First-principles data

## alpha-TeVO$_4$ in P2$_1$/c, #14, under biaxial strain of +0.5% in the (100) plane
PET-OMat-S+D3(BJ) (machine-learned potential) results
volume: 12.8 Å³/atom
experiment: unstrained TeVO4 (P21/c): volume 13.41 Å³/atom (diffraction)

## PdRuF$_6$ in P$\bar{3}$, #147
r2SCAN results
remark: doubtful: it includes the strain energy of another functional's geometry
energy relative to the R-3 order: 81.16 meV/atom

## AgScSeTe in R3m, #160
PBEsol results
remark: doubtful: the gap is so narrow that the bands may be inverted
hole mass (harmonic mean over directions): 0.189 m_e

## copper metagermanate in P2$_1$/c, #14
r2SCAN results
volume: 10.3 Å³/atom
experiment: CuGeO3 (Pmma): volume 11.95 Å³/atom (diffraction)

## Cs$_2$SiH$_6$ in Fm$\bar{3}$m, #225
LDA results
mean electron mass: 0.41 m_e

## K$_4$InBrCl$_4$ in Cm, #8, under biaxial strain of +2.4% in the (001) plane
PBEsol results
remark: doubtful
mean electron mass: 0.65 m_e

## Pb$_2$Ti$_4$O$_9$F$_2$ in C2/m, #12, (010)-plane biaxial strain: +2%, cell clamped out of plane
r2SCAN results
mean electron mass: 1.62 m_e

## W$_5$Co in Cmmm, #65, uniaxially strained by -2.25% along [100]
BEEF-vdW results
density of states within about 0.2 eV of the Fermi level: 0.810 states/eV per atom
spin polarisation near the Fermi level: -29.05 %
largest spin moment on one atom: 1.286 μB